LDA run on AgHgPS3 in Cc, no. 9 finished: E_f = -0.3 eV/atom
HSE06+D3(BJ) run on ZrTiS4 in P-4m2, at 12 GPa finished: theoretical smallest direct gap = 1.073 eV
PBEsol run on TaNbO5 in P21/m finished: average electron effective mass = 0.57 m_e
PBE+D3(BJ) run on 1T-SnSSe finished: theoretical band gap = 0.8 eV [lab value: SnSSe (alloy, P-3m1): band gap = 1.59 eV (nanostructure, diffuse reflectance)]
PBEsol run on MnFePd3Ni3 in Amm2, +1.5% biaxial strain in the (001) plane finished: unit-cell edge length a = 3.737 angstrom, b lattice parameter = 7.557 angstrom, unit-cell parameter c = 7.187 angstrom, mass density = 9.919 g/cm3, ⟨d_NN⟩ = 2.548 angstrom, minimum first-shell distance around Ni = 2.536 angstrom
PBE run on hafnium titanium oxide (Hf3TiO8) in I-42m, no. 121 finished: theoretical smallest direct gap = 3.542 eV
PBEsol run on Co4GeSi3 in R3, no. 146, uniaxially strained by +1.5% along [0001] finished: unit-cell edge length a = 6.245 angstrom, unit-cell parameter c = 7.848 angstrom, mass density = 7.380 g/cm3, ⟨d_NN⟩ = 2.319 angstrom, minimum first-shell distance around Ge = 2.371 angstrom, first-shell Ge bond distance (max.) = 2.763 angstrom
GFN1-xTB (tight binding) run on SiSn in C2/m, no. 12 finished: elastic Debye temperature θ_D = 260.9 K
HSE06@PBE run on Ga3PAsSb in Imm2, no. 44, uniaxially strained by -1.2% along [001] finished: theoretical band gap = 1.0 eV
LDA run on CsRbSnF6 in P3m1, -1% biaxial strain in the (10-10) plane finished: cell volume per atom = 16 Å³/atom
GW (G0W0@PBE) run on InGa3Se3S in P3m1 finished: theoretical smallest direct gap = 1.521 eV
Tersoff (force field) run on SiGe in Pmm2, +1.6% biaxial strain in the (001) plane finished: minimum optical phonon frequency ω_min at the Γ point (imaginary modes negative) = 125.2 1/cm
HSE06@PBE run on CuPt-type InAlP2 finished: theoretical smallest direct gap = 2.164 eV [lab value: In0.5Al0.5P (zincblende random alloy, F-43m): smallest direct gap = 2.6 eV (film, low-temperature optical absorption)]
PBEsol run on HgMn2SeTe2 in P3m1, no. 156 (remark: not the ground state) finished: mass density = 6.028 g/cm3, ⟨d_NN⟩ = 2.631 angstrom, unit-cell edge length a = 4.399 angstrom, unit-cell parameter c = 10.60 angstrom, average nearest-neighbor distance at the 4-coordinate Mn site = 2.637 angstrom
PBEsol run on La5LuO9 in R3 finished: mass density = 7.288 g/cm3, ⟨d_NN⟩ = 2.334 angstrom, unit-cell edge length a = 6.673 angstrom, unit-cell parameter c = 17.96 angstrom, average nearest-neighbor distance at the 4-coordinate Lu site = 2.184 angstrom
PBE run on polar orthorhombic HfO2 in Pca21, no. 29, uniaxially strained by +1.6% along [010] finished: harmonic average of the effective mass of holes over crystal directions = 1.841 m_e
r2SCAN run on lanthanum palladium cobalt silicide (La2PdCoSi4) in Amm2, no. 38 finished: theoretical band gap = 0.0 eV
revPBE+D3(BJ) run on hexagonal Li3P, +2% (0001) biaxial strain finished: minimum optical phonon frequency ω_min at the Γ point (imaginary modes negative) = 133.0 1/cm
PBE run on Nd2Mn3Ge3Si2 in Ibam, no. 72 finished: cell volume per atom = 17 Å³/atom
revTPSS run on ScB5N6 in P-62m finished: theoretical band gap = 2.4 eV
PBE run on Si6CGe5 in P3m1, no. 156, under an applied pressure of 2 GPa finished: theoretical band gap = 0.0 eV
PBE run on SrBPF10 in P-62m, no. 189 (remark: doubtful) finished: harmonic average of the effective mass of holes over crystal directions = 5.091 m_e
MEAM (force field) run on PdNi3 in Fm-3m (remark: without LO-TO splitting) finished: highest phonon wavenumber at q = 0 (without LO–TO splitting) = 276 1/cm
PBE+D3(BJ) run on In3GaSe2S2 in R3m, no. 160 finished: E_f = -0.5 eV/atom
PBE run on hcp Sc in P63/mmc, no. 194 finished: C33 = 100.4 GPa, C44 = 29.97 GPa, VRH Poisson's ratio = 0.254, speed of sound (longitudinal, polycrystalline) = 5.654 km/s, transverse wave speed c_T in a polycrystalline solid = 3.246 km/s, elastic Debye temperature θ_D = 368.9 K [lab value: C33 = 107 GPa (single crystal), C44 = 27.5 GPa (single crystal, 300 K), Poisson's ratio = 0.279 (polycrystal, 295 K), longitudinal speed of sound = 5.57 km/s, transverse speed of sound = 3.07 km/s, Debye temperature = 345.3 K]
PET-OMat-S (machine-learned potential) run on europium telluride (EuTe) in Fm-3m, no. 225, uniaxially strained by +2% along [111] finished: energy relative to the unstrained structure = 1.656 meV/atom, uniaxial stress (tension positive) = 0.778 GPa
LDA run on 1T-TiSe2 in P-3m1, at 1.5 GPa finished: cell volume per atom = 19 Å³/atom [lab value: TiSe2 (P-3m1) at ambient pressure: volume = 21.60 Å³/atom (diffraction)]
PET-OMat-S (machine-learned potential) run on HfWMo2N4 in P2/m finished: E_f = -0.7 eV/atom
PBE run on goethite (HFeO2) finished: cell volume per atom = 9 Å³/atom [lab value: volume = 8.55 Å³/atom (298 K, diffraction)]
LDA (VWN) run on fluorite-type CoSi2 in Fm-3m finished: mean density of states in a window of roughly ±0.2 eV centred on E_F = 0.350 states/eV per atom, mean magnitude of the group velocity on the Fermi surface = 7.387 10⁵ m/s
PET-OMat-S (machine-learned potential) run on yttrium lutetium aluminum oxide (YLuAl2O6) in I-42m, no. 121, under an applied pressure of 5 GPa finished: minimum optical phonon frequency ω_min at the Γ point (imaginary modes negative) = -194.8 1/cm
PBEsol run on zinc blende GaP in F-43m, no. 216, uniaxially strained by -1% along [110] finished: average electron effective mass = 0.31 m_e [lab value: unstrained GaP (zincblende, F-43m): electron mass = 0.35 m_e (X minimum)]